Simulation summary

formula  symmetry  system  method  result  observed
Na2Li2SrP2  R-3m  -  DFT-r2SCAN  lattice constant a 4.444 Å; lattice constant c 25.53 Å; density 2.389 g/cm³; mean distance to the nearest neighbour 2.766 Å  -
orthorhombic W2Ag  Fmmm  -  DFT-r2SCAN  lattice constant a 3.182 Å; lattice constant b 4.404 Å; lattice constant c 14.02 Å; density 16.08 g/cm³; mean distance to the nearest neighbour 2.714 Å  -
orthorhombic GeO2  Ama2  -  DFT-HSE06  lattice constant a 8.648 Å; lattice constant b 9.063 Å; lattice constant c 5.138 Å; density 3.451 g/cm³; mean distance to the nearest neighbour 1.738 Å  GeO2 (phase not stated): density 4.28 g/cm³
tetragonal RhPt2Sn  P4/mmm  uniaxial strain ε = -2.4% along [110]  DFT-r2SCAN  lattice constant a 3.913 Å; lattice constant c 4.101 Å; density 16.19 g/cm³; mean distance to the nearest neighbour 2.726 Å; shortest distance from Pt to its first shell of neighbours 2.726 Å; longest distance from Pt to its first shell of neighbours 2.834 Å  -
monoclinic Be2Zn2TeSe3  Pm  (100) biaxial strain, ε = +2%  DFT-r2SCAN  lattice constant a 6.391 Å; lattice constant b 3.960 Å; lattice constant c 6.921 Å; density 4.866 g/cm³; mean distance to the nearest neighbour 2.356 Å; shortest distance from Se to its first shell of neighbours 2.259 Å  -
cubic La3CoSn  Pm-3m  (111) biaxial strain, ε = -0.8%  DFT-r2SCAN  lattice constant a 5.264 Å; density 6.767 g/cm³; mean distance to the nearest neighbour 2.847 Å; shortest distance from La to its first shell of neighbours 2.632 Å; longest distance from La to its first shell of neighbours 2.632 Å; strain normal to the (111) plane 0.478 %  -
tetragonal CaCo2SiP  I4mm  -  DFT-r2SCAN  lattice constant a 3.804 Å; lattice constant c 9.781 Å; density 5.091 g/cm³; mean distance to the nearest neighbour 2.375 Å  -
CsAlSe2  C2/c  -  DFT-r2SCAN  lattice constant a 7.806 Å; lattice constant b 12.77 Å; lattice constant c 6.055 Å; density 3.790 g/cm³; mean distance to the nearest neighbour 2.748 Å; β of the conventional cell 112.7 °  -
orthorhombic Co5As  Cmmm  -  DFT-PBEsol  lattice constant a 3.496 Å; lattice constant b 10.63 Å; lattice constant c 3.469 Å; density 9.522 g/cm³; mean distance to the nearest neighbour 2.416 Å  -
Mg2Zn2S3Te  Amm2  -3.6% uniaxial strain along [010]  DFT-r2SCAN  lattice constant a 4.013 Å; lattice constant b 7.830 Å; lattice constant c 11.74 Å; density 3.630 g/cm³; mean distance to the nearest neighbour 2.413 Å; shortest distance from Zn to its first shell of neighbours 2.354 Å  -
tetragonal SiS2  -  -  DFT-r2SCAN  lattice constant a 5.543 Å; lattice constant c 8.696 Å; density 2.292 g/cm³; mean distance to the nearest neighbour 2.136 Å; shortest distance from Si to its first shell of neighbours 2.136 Å; longest distance from Si to its first shell of neighbours 2.136 Å  a = 5.42, c = 8.718 Å (X-ray diffraction); SiS2 (Ibam): density 2020 kg/m³ (298 K)
monoclinic Sc3Bi2Se  C2/m  -  DFT-r2SCAN  lattice constant a 7.156 Å; lattice constant b 12.42 Å; lattice constant c 4.091 Å; density 7.031 g/cm³; mean distance to the nearest neighbour 2.866 Å; mean distance from Se to its 6 nearest neighbours 2.839 Å  -
Al3As2Sb  I-4m2  -3% biaxial strain in the (001) plane  DFT-r2SCAN  lattice constant a 4.012 Å; lattice constant c 18.00 Å; density 4.040 g/cm³; mean distance to the nearest neighbour 2.482 Å; shortest distance from Al to its first shell of neighbours 2.458 Å; longest distance from Al to its first shell of neighbours 2.603 Å  -
MgIn2SnAs4  I-42m  +0.5% biaxial strain in the (001) plane  DFT-HSE06  lattice constant a 6.131 Å; lattice constant c 12.00 Å; density 4.950 g/cm³; mean distance to the nearest neighbour 2.628 Å; shortest distance from Mg to its first shell of neighbours 2.626 Å; longest distance from Mg to its first shell of neighbours 2.626 Å  -
Pb6CdTe7  I4/mmm  -  DFT-HSE06  lattice constant a 4.581 Å; lattice constant c 45.01 Å; density 7.908 g/cm³; mean distance to the nearest neighbour 3.148 Å  -
trigonal Cu2Ga3  P-3m1  -  DFT-r2SCAN  lattice constant a 4.156 Å; lattice constant c 4.993 Å; density 7.474 g/cm³; mean distance to the nearest neighbour 2.465 Å; shortest distance from Cu to its first shell of neighbours 2.455 Å; longest distance from Cu to its first shell of neighbours 2.805 Å  -
tetragonal Sr2IrCoSi2  P-4m2  -  DFT-r2SCAN  lattice constant a 3.995 Å; lattice constant c 8.994 Å; density 5.582 g/cm³; mean distance to the nearest neighbour 2.621 Å  -
D1a MoNi4  -  -  DFT-r2SCAN  lattice constant a 5.672 Å; lattice constant c 3.520 Å; density 9.698 g/cm³; mean distance to the nearest neighbour 2.507 Å; mean distance from Mo to its 12 nearest neighbours 2.524 Å  a = 5.72, c = 3.564 Å
tetragonal ordered Hf1.5Ti0.5Rh  P4mm  (001) biaxial strain, ε = -2.25%  DFT-r2SCAN  lattice constant a 3.125 Å; lattice constant c 10.73 Å; density 12.51 g/cm³; mean distance to the nearest neighbour 2.764 Å; shortest distance from Ti to its first shell of neighbours 2.688 Å; longest distance from Ti to its first shell of neighbours 3.600 Å  -
tetragonal MgZr3  I4/mmm  (001) biaxial strain, ε = -1.5%  DFT-r2SCAN  lattice constant a 4.372 Å; lattice constant c 9.255 Å; density 5.595 g/cm³; mean distance to the nearest neighbour 3.091 Å; shortest distance from Mg to its first shell of neighbours 3.091 Å; longest distance from Mg to its first shell of neighbours 3.183 Å  -
tetragonal CsHS  I4mm  -  DFT-r2SCAN  lattice constant a 5.040 Å; lattice constant c 7.985 Å; density 2.717 g/cm³; mean distance to the nearest neighbour 1.973 Å  -
Rb2LuBiS4  P2/m  at 4 GPa  DFT-HSE06  lattice constant a 6.936 Å; lattice constant b 3.963 Å; lattice constant c 7.775 Å; density 5.548 g/cm³; mean distance to the nearest neighbour 2.831 Å; mean distance from the Lu site to its 6 nearest neighbours 2.694 Å  -
rhombohedral ScInSe2  R-3m  -  DFT-PBEsol  lattice constant a 3.858 Å; lattice constant c 22.60 Å; density 5.433 g/cm³; mean distance to the nearest neighbour 2.817 Å  -
cubic CaAg2In  Fm-3m  -  DFT-r2SCAN  lattice constant a 7.010 Å; density 7.146 g/cm³; mean distance to the nearest neighbour 3.035 Å  -